Calculated properties

* 15R-zinc monosulfide [R3m]: HSE06 hybrid DFT calculated E_g^dir 3.43 eV; vs experiment: ZnS (zincblende, F-43m): band gap = 3.54 eV (300 K, direct)
* MnCa6O8 [Fm-3m]: HSE06 hybrid DFT calculated E_g^dir 3.92 eV, density ρ 3.41 g/cm³, energy relative to competing phases 10 meV per atom
* Fe5La3O12 [Ia-3d]: r2SCAN+U calculated E_g^dir 2.49 eV
* Rb2SrF4 [Pbam]: r2SCAN+rVV10 calculated E_g^dir 6.48 eV
* In2Zn3O6 [R3m]: HSE06 hybrid DFT calculated E_g^dir 2.23 eV, calculated band gap in the presence of spin-orbit coupling 2.22 eV; vs experiment: In2Zn3O6 (lamellar, wurtzite-type ZnO slabs interspersed with InO3 lamella, R-3m): band gap = 2.6 eV
* Zn2V2O7 (zinc pyrovanadate) [P2_1/c]: HSE06 hybrid DFT calculated E_g^dir 4.47 eV
* ordered Zr0.5Ti0.5O2 [P2/c]: HSE06 hybrid DFT calculated E_g^dir 5.09 eV; vs experiment: Zr0.5Ti0.5O2 (alloy, Pbcn): band gap = 3.65 eV (diffuse reflectance at room temperature)
* CdCaSi2N4 [I-4]: HSE06 hybrid DFT calculated E_g^dir 4.07 eV, calculated band gap in the presence of spin-orbit coupling 3.46 eV, density ρ 4.61 g/cm³, energy relative to competing phases 84 meV per atom
* Sn2YO3Cl [P4/nmm]: r2SCAN meta-GGA calculated E_g^dir 2.28 eV
* Ca5Ge2Te2 [Cmce]: HSE06 hybrid DFT calculated E_g^dir 1.60 eV, calculated band gap in the presence of spin-orbit coupling 1.48 eV
* Pb3O4 [P42/mbc]: HSE06 hybrid DFT calculated E_g^dir 2.18 eV
* Pb3Ti2SnO12 [P-1]: HSE06 hybrid DFT calculated E_g^dir 2.54 eV, calculated band gap in the presence of spin-orbit coupling 2.57 eV
* Ba2AgReO6 [I4/m]: HSE06 hybrid DFT calculated E_g^dir 2.61 eV, calculated band gap in the presence of spin-orbit coupling 2.41 eV
* ordered Cs1.5K0.5LiPO4 [P1]: HSE06 hybrid DFT calculated E_g^dir 6.52 eV
* SnP2S6 [R3]: HSE06+D3 calculated E_g^dir 2.44 eV, calculated band gap in the presence of spin-orbit coupling 2.30 eV, density ρ 3.20 g/cm³, energy relative to competing phases -44 meV per atom; vs experiment: band gap = 2.3 eV (layered rhombohedral R3, single crystal, UV-Vis-NIR transmission)
* AlBe3N3 [P6_3/mmc]: HSE06 hybrid DFT calculated E_g^dir 6.87 eV